First-principles data

Compound	Symmetry	System	Functional	Remark	Result	measured
rhombohedral mercury lead oxide HgPbO3	R-3	(11-20)-oriented surface, 8.7 Å film	HSE	doubtful: it includes the strain energy of another functional's geometry	surface energy 0.64 J/m²	-
monoclinic Ti-W compound Ti4W	P2_1/m	(010)-oriented surface, 9.1 Å film	optPBE-vdW	doubtful: it includes the strain energy of another functional's geometry	surface energy 2.02 J/m²	-
orthorhombic strontium copper oxide Sr2Cu3O5	Cmmm	Co substitutional on Cu (Co_Cu) (site 1 of 2), 1 in 12	HSE	-	largest spin moment on one atom 2.546 μB	-
La2Cu2Ga	C2/m	Zn substituting for Cu, 1 in 14	r²SCAN	-	substitution energy -0.18 eV	-
cubic Fe4Os3RuSn4Zr4	P-43m	-	r2SCAN+rVV10	-	formation energy -0.22 eV per atom	-
Y4PtZn2Al	R-3m	-	PET-MAD-S 1.6 (machine-learned potential)	-	volume 22.3 Å³ per atom	-
tetragonal potassium silver bromide K2AgBr5	I4mm	-	HSE	-	lattice constant a 7.854 Å; lattice constant c 8.806 Å; density 3.580 g/cm³; mean distance to the nearest neighbour 2.827 Å; mean distance from Ag to its 4 nearest neighbours 2.505 Å	-
benitoite-type BaO9Si4	-	B substitutional on Si (B_Si) (6-fold site), 1 in 8	GAM	-	net spin moment of the cell 0.999 μB; largest spin moment on one atom 0.550 μB	-
monoclinic calcium lanthanum silver telluride CaLaAgTe3	P2_1/m	(010)-oriented surface, 8.7 Å film	GGA-PBEsol	-	ionization energy 4.87 eV	-
trigonal Mg-Y-Al compound MgYAl4	P-3m1	(10-10)-oriented surface, 14.3 Å film	LDA	-	work function 3.26 eV	-
cubic Nb-In compound Nb3In	Pm-3n	-	LDA	-	density of states within about 0.4 eV of the Fermi level 1.349 states/eV per atom	-
Pt3GeBi5	-	(10-10) film, about 11 Å thick (on the ordered crystal's own axes), with As for the outermost Bi	GGA-PBEsol	-	work function 4.74 eV	-
rhombohedral hafnium zirconium nitride Hf5ZrN6	R32	neutral native N interstitial (N_i), 48-atom cell, from the pure elements	GGA-PBEsol	-	formation energy 2.82 eV	-
orthorhombic V-W-Sn compound VW4Sn	Amm2	-	GGA-PBEsol	-	density of states within about 0.4 eV of the Fermi level 0.696 states/eV per atom; energy of mixing from V5Sn and W5Sn in the Cmmm structure 16.85 meV/atom	-
monoclinic InPd2RhSn2Y3	Cm	neutral Pd-on-Y antisite (Pd_Y) (site 1 of 2), 27-atom cell, from the pure elements	MACE-MPA-0 (machine-learned potential)	doubtful: it relaxed to a cell whose proportions differ from the given one's by over 8%	formation energy 2.14 eV	-
A15 PdV3	-	Mo substitutional on vanadium (Mo_V), 16.7% Mo	r2SCAN-L	-	density of states within about 0.4 eV of the Fermi level 1.307 states/eV per atom	-
rhombohedral Ca-Hf-Ni compound CaHf2Ni9	R-3m	neutral missing Hf atom (v_Hf), 36-atom cell, from the pure elements	BEEF-vdW	doubtful: it includes the strain energy of another functional's geometry	formation energy 2.64 eV	-
hexagonal Au-Al compound Au7Al3	P6_3mc	-	GGA-PBEsol	-	density of states within about 0.4 eV of the Fermi level 0.280 states/eV per atom	-
triclinic B2Fe2O5	P-1	neutral missing O atom (v_O) (site 5 of 5), 36-atom cell	r²SCAN	-	density of states within about 0.4 eV of the Fermi level 0.190 states/eV per atom; spin polarisation near the Fermi level -100 %; net spin moment of the cell 32 μB; largest spin moment on one atom 3.694 μB	-
CoCuInBi	Pmc21	(110) surface, 6.4 Å film	r²SCAN	doubtful: it includes the strain energy of another functional's geometry	surface energy 0.27 J/m²	-
tetragonal Co-Pt-Cu compound CoPtCu2	P4mm	-	PBEsol+SOC	-	density of states within about 0.2 eV of the Fermi level 0.711 states/eV per atom; largest spin moment on one atom 1.651 μB; largest orbital moment on one atom, in size 0.056 μB	-
tetragonal Mo-Al compound MoAl4	I4/m	(100)-oriented surface, 16.4 Å film	HSE	doubtful: it includes the strain energy of another functional's geometry	surface energy 1.91 J/m²	-
orthorhombic magnesium cadmium zinc sulfide MgCd2Zn2S5	Imm2	-	PET-OMAD-S (machine-learned potential)	-	bulk modulus 65 GPa	-
K2MnGeF6	R-3	In substituting for Ge, 1 in 4	HSE	-	computed widest gap near the Fermi level 1.556 eV; computed gap between filled and empty levels 1.500 eV; net spin moment of the cell 19 μB; largest spin moment on one atom 4.623 μB	-
cubic cesium bismuth fluoride Cs2BiF6	Fm-3m	(110)-oriented surface, 9.9 Å film	r²SCAN	-	work function 5.79 eV	-
In5GaP6	C2	(100) surface, 18.5 Å film	GGA-PBEsol	-	ionization energy 5.15 eV	-
orthorhombic manganese chromium tungsten oxide MnCr2WO8	Cmmm	neutral missing Cr atom (v_Cr), 24-atom cell	r²SCAN	not the ground state	density of states within about 0.4 eV of the Fermi level 0.202 states/eV per atom; spin polarisation near the Fermi level 98.67 %; net spin moment of the cell 12 μB; largest spin moment on one atom 2.759 μB	-
tetragonal V-W-Mn compound V4W3Mn	P4/mmm	-	GGA-PBEsol	-	density of states within about 0.2 eV of the Fermi level 0.577 states/eV per atom; shear modulus (Hill average) 91.72 GPa; Young's modulus (Hill average) 246.4 GPa; elastic constant C11 430.6 GPa; elastic constant C12 181.6 GPa; elastic constant C13 172.1 GPa	-
In8PAs3Sb4	Pmm2	Cd substituting for In (site 5 of 8), 12.5% Cd	r²SCAN	-	computed gap between filled and empty levels 0.000 eV	-
palmierite-type O8Sr3V2	-	Ce substitutional on Sr (Ce_Sr) (6-fold site), 1 in 6	DD-r2SCANH	doubtful	computed widest gap near the Fermi level 3.027 eV	undoped O8Sr3V2 (R-3m): band gap 3.45 eV (powder, 295 K, UV-visible diffuse reflectance)
hexagonal Nb-Ru-Co compound Nb2RuCo3	P6_3/mmc	(10-10)-oriented surface, 12.4 Å film	GGA-PBEsol	-	work function 4.31 eV	-
monoclinic Al2As3Ga3P2	C2	-	r2SCAN+SOC	-	formation energy -0.56 eV per atom	-